First-principles data

LiCNi3 (Pm-3m), on the lattice of MgCNi3 by WC => net spin moment 0.00 μB/atom
In2B3Sb5 (Fmm2, #42), P = 0.5 GPa by rev-vdW-DF2 => atomic volume 23.9 Å^3/atom
CrFeCuGa (P4mm, #99), P = 4 GPa by DFT-PBE => relative volume variation -3.254 %
BaSrTiSnO6 (P4_2/mmc, #131) by DFT-PBE (remark: doubtful: the cells may differ in a second way, such as a distortion that only some of them made, so their differences needn't come from the stated change) => relative energy vs. I-4 ordering -1.921 meV atom⁻¹
VMnNi6 (Pmm2, #25), under +3% shear between [010] and [100] by DFT-PBEsol => computed band gap 0.00 eV
Ba2MnMoO6 (Fm-3m, #225) by DFT-PBEsol => lattice constant a 8.022 Å, density 6.709 g cm⁻³, mean nearest-neighbour distance 2.143 Å, shortest Mn–X distance (X in the first shell) 2.054 Å, longest Mn bond length in the first coordination shell 2.054 Å [measured: a = 8.182 Å (rock-salt-ordered double perovskite)]
silicon(IV) selenide (SiSe2) (P3_121, #152), +1% (0001) biaxial strain by PBE0 => computed E_g (direct) 3.303 eV
ordered W0.25Mo0.75N (P-6m2, #187) by DFT-r2SCAN (remark: doubtful: it includes the strain energy of another functional's geometry) => relative energy vs. P-3m1 ordering -0.024 meV atom⁻¹
zinc-blende tin monocarbide (F-43m, #216) by MS2 => directionally averaged hole effective mass (harmonic mean) 0.165 m_e
ordered InSe0.5S0.5 (P-6m2, #187) by r2SCAN+rVV10 => atomic volume 28.0 Å^3/atom
Cs2Mn3TiF12 (R-3m, #166) by PBE+U => maximum site-projected spin moment 4.670 Bohr magnetons
TiNi4Al (F-43m, #216), -1.6% (001) biaxial strain by DFT-r2SCAN => density 7.280 g cm⁻³, mean nearest-neighbour distance 2.424 Å, shortest Ni–X distance (X in the first shell) 2.287 Å, longest Ni bond length in the first coordination shell 2.336 Å, strain component in the direction normal to (001) 1.783 %
Ti7NbC4 (R3m, #160), +1.2% (10-10) biaxial strain by GFN1-xTB (tight binding) => strain energy 4.025 meV atom⁻¹, mean in-plane stress σ_∥ (positive = tensile) 3.860 GPa
alpha-quartz SiO2 (P3121) by PBE+D3(BJ) => computed E_g (direct) 6.156 eV [measured: SiO2 (P42/mnm): optical gap = 8.75 eV (single crystal, 290 K, optical absorption threshold)]
ordered W0.5Mo0.5S2, two-dimensional crystal, both in-plane lattice constants changed by +0.75% by DFT-HSE06 => computed band gap 2.31 eV
ZrNbCN (P4/mmm, #123), P4/mmm ordered phase, 33% dissimilar pairs by DFT-PBE => density 7.400 g cm⁻³, mean nearest-neighbour distance 2.243 Å, lattice constant a 3.221 Å, c-axis lattice parameter 18.18 Å
SnZrO3 (Pm-3m, #221), optimized from Pm-3m input geometry by RPBE => E_form -2.18 eV atom⁻¹
alpha-caesium tin iodide, +1.2% [111] uniaxial strain by MACE-MPA-0 (machine-learned potential) => atomic volume 49.8 Å^3/atom [measured: unstrained CsSnI3 (Pnma): volume = 43.59 Å³/atom (300 K, diffraction)]
BiI (F-43m) by vdW-DF-cx (remark: doubtful: it includes the strain energy of another functional's geometry) => E_form 0.42 eV atom⁻¹ [measured: BiI (C2/m): formation enthalpy = -13.33 kcal/mol (298 K)]
CoPdNi2Si8 (Cm, #8), +1.6% (001) biaxial strain by DFT-r2SCAN => lattice constant a 12.98 Å, length of lattice vector b 3.888 Å, c-axis lattice parameter 6.612 Å, density 5.139 g cm⁻³, mean nearest-neighbour distance 2.328 Å, shortest Pd–X distance (X in the first shell) 2.435 Å
Al2Ge4O11 (P-1, #2), +1% [010] uniaxial strain by r2SCAN+D3(BJ) => effective mass of electrons 0.44 m_e
lutetium orthoaluminate (LuAlO3) (R32, #155) by optB88-vdW => atomic volume 11.3 Å^3/atom
2H delafossite copper(I) gallium oxide by PBE0+D4 => computed band gap 3.32 eV [measured: CuGaO2 (phase not stated): optical gap = 3.6 eV (direct absorption edge, at F and L points)]
HfZrSi2O8 (I-4), -1% uniaxial strain along [001] by DFT-PBEsol (remark: doubtful) => effective mass of electrons 6.24 m_e
Cs2Tl2Br3Cl3 (Fmm2, #42) by revTPSS => E_form -1.28 eV atom⁻¹
Ba2ZrPbO6 (P4/mmm, #123), -3% (001) biaxial strain by DFT-PBEsol (remark: doubtful: the gap is so narrow that the bands may be inverted) => directionally averaged hole effective mass (harmonic mean) 1.401 m_e
rock-salt silver monochloride, +2.4% (111) biaxial strain by PBE+D3(BJ) => frequency of the lowest Γ-point optical mode (negative values denote imaginary frequencies) 101.2 cm⁻¹
YScSi2O7 (C2, #5), +1% [100] uniaxial strain by DFT-PBEsol => low-frequency dielectric constant 10.2
ordered Al0.75In0.25 (I4/mmm, #139), +2% (001) biaxial strain by PET-OMat-S (machine-learned potential) (remark: without LO-TO splitting) => ω_max(Γ) 236 cm⁻¹
In2Ga5AlP8 (P3m1), +2% uniaxial strain along [1-100] by DFT-PBEsol => strain energy 3.050 meV atom⁻¹, axial stress under uniaxial loading (tensile positive) 2.356 GPa
TaVWN3 (Amm2, #38), +1.2% [001] uniaxial strain by PET-OMat-S (machine-learned potential) => strain energy 2.464 meV atom⁻¹, axial stress under uniaxial loading (tensile positive) 6.434 GPa
Na2Bi2S3Te (Cm, #8), -0.8% [100] uniaxial strain by PBE0@PBE => computed E_g (direct) 2.513 eV